First-principles data

formula	symmetry	case	measured	theory	remark	result
AgAuBaSe$_{2}$	Cmme, No. 67	in the BaAgAuS$_{2}$ lattice	-	HSE06	-	calculated min. direct gap 1.302 eV
Al$_{4}$AsNPSb	I$\bar{4}$, No. 82	-	-	HSE06	-	calculated min. direct gap 1.801 eV; harmonic average of the effective mass of holes over crystal directions 0.748 m0
ordered Ga$_{0.25}$Al$_{0.75}$N	Amm2, No. 38	(001)-plane biaxial strain: -1%	Ga0.25Al0.75N (alloy, wurtzite, P63mc): band gap = 5.25 eV (film, 300 K, deep-UV photoluminescence)	GGA-PBEsol	-	calculated min. direct gap 3.212 eV
ordered LiMgSb$_{0.5}$P$_{0.5}$	P4mm, No. 99	-	-	DD-r²SCANH	-	calculated min. direct gap 1.776 eV
NaMgAsO4	I-4	-	-	HSE12s	-	calculated min. direct gap 6.374 eV
ordered Rb$_{1.5}$K$_{0.5}$Se	P$\bar{4}$m2, No. 115	-	-	PBE0-1/3	-	calculated min. direct gap 3.965 eV
Cl$_{4}$Ir$_{4}$OS$_{3}$	P3m1, No. 156	-	-	HSE06	-	calculated min. direct gap 2.492 eV
ordered Al$_{0.5}$In$_{0.5}$N	P$\bar{4}$m2, No. 115	ε_[100] = +1%, uniaxial	Al0.5In0.5N (alloy, wurtzite, P63mc): optical gap = 2.56 eV (film, sputtered on sapphire, degenerate n-type 10^20-10^21 cm-3, Burstein-Moss shifted)	SOGGA11	-	calculated min. direct gap 1.260 eV
AlGaO$_{2}$S$_{2}$Zn	C2, No. 5	(001)-plane biaxial strain: -1%	-	HSE06	-	calculated min. direct gap 2.800 eV; elastic strain energy 1.794 meV per atom; average in-plane normal stress (+ tensile, − compressive) -1.757 GPa
Mg2GeO4	Fd-3m	+3.6% uniaxial strain along [001]	Mg2GeO4 (spinel, Fd-3m): optical gap = 5.1 eV (film, spectroscopic ellipsometry)	r²SCAN	-	calculated min. direct gap 3.902 eV
ScTaO4	I-4m2	-0.75% uniaxial strain along [001]	-	HSE06	-	calculated min. direct gap 3.971 eV
K2ScSbTe3S	Pm	+2.4% uniaxial strain along [001], other dimensions held	-	r²SCAN	-	calculated min. direct gap 1.705 eV
AgBaBiSr	F$\bar{4}$3m, No. 216	(111)-plane biaxial strain: +3%	-	HISS	-	calculated min. direct gap 0.506 eV; elastic strain energy 10.73 meV per atom; average in-plane normal stress (+ tensile, − compressive) 1.553 GPa
t-O$_{2}$Zr	-	(100)-plane biaxial strain: -1%	O2Zr (tetragonal, P42/nmc): smallest direct gap = 5.87 eV (film, nanostructure, 5 nm layers in Al2O3 nanolaminate, Al2O3 absorption subtracted, optical transmission and reflection)	GW (G0W0@PBEsol)	-	calculated min. direct gap 5.742 eV
HfPtSe$_{6}$Sn	Cm, No. 8	-	-	GW (G0W0@HSE06)	-	calculated min. direct gap 1.874 eV
beta-GaS	P63/mmc	+1.2% shear strain between [1-100] and [0001]	unstrained GaS (P63/mmc): smallest direct gap = 2.92 eV (modulated reflectance at room temperature)	evGW0@r²SCAN	-	calculated min. direct gap 3.372 eV
Ag$_{2}$MgSe$_{4}$Sn	I$\bar{4}$, No. 82	-	-	TASK	-	calculated min. direct gap 1.199 eV
zincblende CdSe	-	ε_[110] = +3%, uniaxial	unstrained CdSe (sphalerite, F-43m): band gap = 1.7 eV (300 K, direct)	PBE0	-	calculated min. direct gap 2.042 eV; elastic strain energy 3.674 meV per atom; uniaxial stress (+ tensile, − compressive) 1.367 GPa
Sb4Se4BrCl3	P3m1	-3.6% uniaxial strain along [1-100]	-	GW (G0W0@r²SCAN)	-	calculated min. direct gap 1.683 eV
As$_{2}$CuGa$_{3}$Te$_{2}$	P$\bar{4}$m2, No. 115	(110)-plane biaxial strain: -0.5%	-	GW (G0W0@r²SCAN)	-	calculated min. direct gap 0.730 eV
Ge$_{4}$PbS$_{2}$SnTe$_{4}$	Cm, No. 8	-	-	HSE06	-	calculated min. direct gap 0.971 eV
Bi$_{2}$OSr$_{4}$	I4/mmm, No. 139	in the Ca$_{4}$Bi$_{2}$O lattice	-	HSE06	-	calculated min. direct gap 1.294 eV
OF2	I41/amd	at 2 GPa	-	HSE06+D3	doubtful: two programs disagree under rVV10	calculated min. direct gap 6.001 eV
CdO$_{2}$Sr	P3$_{1}$21, No. 152	-	-	vdW-DF3-opt2	-	calculated min. direct gap 1.452 eV
AcF$_{2}$I	P$\bar{3}$m1, No. 164	uniaxial [1$\bar{1}$00] strain of -2.4%, laterally clamped	-	HISS	-	calculated min. direct gap 5.693 eV
SrHfO3	R-3	+1% biaxial strain in the (0001) plane	SrHfO3 (Pnma): band gap = 6.1 eV (film, spectroscopic ellipsometry)	HSE06	-	calculated min. direct gap 6.114 eV
ordered ZnS$_{0.5}$Se$_{0.25}$Te$_{0.25}$	Pm, No. 6	-	-	r²SCAN	-	calculated min. direct gap 1.458 eV
CsSe$_{4}$TlY$_{2}$	P$\bar{6}$m2, No. 187	ε_[0001] = -0.5%, uniaxial	-	HSE06	-	calculated min. direct gap 3.063 eV
AuO$_{2}$Sc	R$\bar{3}$m, No. 166	-	-	r²SCAN	-	calculated min. direct gap 2.312 eV
Zn4SSe3	P3m1	-1.5% biaxial strain in the (0001) plane	-	GGA-PBEsol	-	calculated min. direct gap 1.332 eV
K2GaF5	P4/mmm	on the lattice of K2AlF5	-	HSE06	-	calculated min. direct gap 8.250 eV
InN$_{3}$ScY	P3m1, No. 156	(0001)-plane biaxial strain: -3%, cell clamped out of plane	-	HSE06	-	calculated min. direct gap 2.961 eV